First-principles data

Compound; Space group; Case; Functional; Remark; Result; experiment
Gd8Ga7AlO24; P-1; (02-3) surface; r2SCAN; -; surface energy 1.42 J/m^2; -
Ba4HfTi3O12; I4mm, no. 107; -; r2SCAN+rVV10; -; E_form -3.54 eV atom⁻¹; -
VSbO4; I4_1md, no. 109; -; r2SCAN; -; "shear modulus G 111 GPa; modulus of elasticity 284 GPa"; -
12R-Rb2LiFeF6; -; (02-27) surface; r2SCAN+U; may be polar; surface energy 0.43 J/m^2; -
Ta5VC6; C2/m, no. 12; -; r2SCAN+rVV10; -; magnetization M 0.00 μB/atom; -
α-SnSe; -; -; DD-r2SCANH with spin-orbit coupling; -; DD-r²SCANH direct–fundamental gap difference Eg,dir − Eg 0.30 eV; -
Ba5Sc6O14; Cmc2_1, no. 36; -; HSE06; -; computed energy gap 5.06 eV; -
Er5Ge3C; P6_3/mcm, no. 193; (10-10) surface; r2SCAN; -; surface energy 1.40 J/m^2; -
Bi2Se; P-3m1, no. 164; -; r2SCAN+rVV10; -; cell volume per atom 31.0 Å³/atom; -
Y2Zr3Si4; P4_12_12, no. 92; (110) surface; r2SCAN+rVV10; -; work function 3.92 eV; -
Ba2CuIrO6; I4/m, no. 87; -; r2SCAN; -; E_form -1.79 eV atom⁻¹; -
ordered HgTe0.8S0.2; Imm2, no. 44; -; r2SCAN+rVV10; -; "shear modulus G 13 GPa; modulus of elasticity 36 GPa"; -
CdC6O4N10H8; C2/c; -; r2SCAN+rVV10; -; E_form -0.29 eV atom⁻¹; -
Li2Se2; P-1, no. 2; -; r2SCAN+rVV10; -; magnetization M 0.00 μB/atom; -
Na2TiTeO6; R3; -; r2SCAN+rVV10; -; K0 93 GPa; -
Mg6Pt5Cu; P2/m, no. 10; (001) surface; RPBE; -; RPBE molecular adsorption energy of H2O -0.40 eV; -
ScIr2In; P4/mmm, no. 123; (111) surface; r2SCAN; -; surface energy 1.60 J/m^2; -
Hf6Al7; R-3m, no. 166; (20-25) surface; r2SCAN; -; work function 3.83 eV; -
C4S2F12; P21/c; (100) surface; r2SCAN+rVV10; -; IP 8.22 eV; -
Cu2CdSnSe3S; Cm, no. 8; -; HSE06; -; computed energy gap 0.76 eV; -
CaMg7Ga16Te16Se16; C2; -; HSEsol; -; magnetization M 0.00 μB/atom; -
KCuTe2; P2_1/c, no. 14; -; HSE06; -; computed energy gap 1.39 eV; -
GeSiS4; I-4; As on Si's site; r2SCAN, against HSE06's band edges; -; "donor ionization energy 1.59 eV; acceptor energy level EA measured from the top of the valence band 2.14 eV; energy separation between the deepest defect level and the nearest band edge 1.59 eV"; -
KI; Fm-3m; -; r2SCAN; -; cell volume per atom 44.6 Å³/atom; volume 43.78 Å³/atom (diffraction)